Calculated properties

Q: What does r2SCAN meta-GGA give for TiSi2-type Al2Ru (remark: without LO-TO splitting)?
A: The top zone-centre optical mode is 477 cm-1.

Q: What does PET-MAD-S 1.6 (machine-learned potential) give for WNb3TiC5 [R3m] (remark: without LO-TO splitting)?
A: The top zone-centre optical mode is 627 cm-1.

Task: estimate the MACE-MPA-0 (machine-learned potential) result for Co9Fe2Mn [P4/mmm] (remark: without LO-TO splitting).
Answer: top zone-centre optical mode 218 cm-1

Q: What does MACE-MPA-0 (machine-learned potential) give for VCdO3 [Cmmm] (remark: without LO-TO splitting)?
A: The top zone-centre optical mode is 840 cm-1.

Q: What does SevenNet-l3i5 (machine-learned potential) give for double perovskite BiCuCs2Cl6 (2 GPa) (remark: without LO-TO splitting)?
A: The top zone-centre optical mode is 268 cm-1.

Q: What does DFT (PBEsol) give for Na3Cl2F [I4/mmm] (remark: without LO-TO splitting)?
A: The top zone-centre optical mode is 285 cm-1.

Task: estimate the PBE+D3(BJ) result for HfZrS4 [P2/m] (remark: without LO-TO splitting).
Answer: top zone-centre optical mode 329 cm-1

Task: estimate the PET-OMAD-S (machine-learned potential) result for Ti4Mo3N7 [C2/m] (remark: without LO-TO splitting).
Answer: top zone-centre optical mode 637 cm-1

Q: What does SevenNet-0 (machine-learned potential) give for NbV2TiO8 [Cmm2] (remark: without LO-TO splitting)?
A: The top zone-centre optical mode is 733 cm-1.

Q: What does PET-OMAD-S (machine-learned potential) give for Al4PAs2Sb [Pm] (-0.75% isotropic strain within the (010) plane) (remark: without LO-TO splitting)?
A: The top zone-centre optical mode is 418 cm-1.

Q: What does PET-MAD-S 1.6 (machine-learned potential) give for Ga2PAs [C2] (remark: without LO-TO splitting)?
A: The top zone-centre optical mode is 348 cm-1.

Task: estimate the DFT (PBEsol) result for NiFe [Pm-3m] (remark: without LO-TO splitting).
Answer: top zone-centre optical mode 215 cm-1

Q: What does PET-OMat-S (machine-learned potential) give for NiV2 [Fm-3m] (remark: without LO-TO splitting)?
A: The top zone-centre optical mode is 226 cm-1.

Q: What does Stillinger-Weber (force field) give for a 2D sheet of WSSe (in-plane strain: -1.5%, biaxial) (remark: without LO-TO splitting)?
A: The top zone-centre optical mode is 482 cm-1.

Task: estimate the PET-OMat-S (machine-learned potential) result for PdCoB [Fmmm] (remark: without LO-TO splitting).
Answer: top zone-centre optical mode 447 cm-1

Q: What does SCAN give for GeSi3 [R3m] (4 GPa) (remark: without LO-TO splitting)?
A: The top zone-centre optical mode is 527 cm-1.
In experiments on Si0.75Ge0.25 (diamond-type random alloy, Fd-3m), the highest zone-centre phonon is 502 cm⁻¹ (film, 300 K, Raman scattering).

Q: What does DFT (PBEsol) give for CsI [Fm-3m] (+2% biaxial strain in the (111) plane) (remark: without LO-TO splitting)?
A: The top zone-centre optical mode is 61 cm-1.
As measured, unstrained CsI (Pm-3m) has a highest zone-centre phonon of 63.71 cm⁻¹ (measured phonon dispersion).

Q: What does PET-MAD-S 1.6 (machine-learned potential) give for V2Se5 [I4/mmm] (remark: without LO-TO splitting)?
A: The top zone-centre optical mode is 291 cm-1.

Q: What does DFT (PBE) give for 2H-NbLiS2 (8 GPa) (remark: without LO-TO splitting)?
A: The top zone-centre optical mode is 506 cm-1.

Task: estimate the DFT (PBEsol) result for GaInP2 [P3m1] (-4.5% biaxial strain parallel to (0001), zero out-of-plane strain) (remark: without LO-TO splitting).
Answer: top zone-centre optical mode 406 cm-1
In the lab, unstrained GaInP2 (alloy, F-43m) shows a highest zone-centre phonon of 372 cm⁻¹ (infrared transmission).

Q: What does EAM (force field) give for Co12TaMo3 [R-3m] (remark: without LO-TO splitting)?
A: The top zone-centre optical mode is 296 cm-1.

Q: What does MACE-MPA-0+D3(BJ) (machine-learned potential) give for Al3InO6 [R3] (remark: without LO-TO splitting)?
A: The top zone-centre optical mode is 713 cm-1.

Task: estimate the DFT (PBEsol) result for ZnCl2 [Pnnm] (remark: without LO-TO splitting).
Answer: top zone-centre optical mode 300 cm-1

Task: estimate the GFN1-xTB (tight binding) result for Cu4ICl3 [P-43m] (-1% isotropic strain within the (111) plane) (remark: without LO-TO splitting).
Answer: top zone-centre optical mode 244 cm-1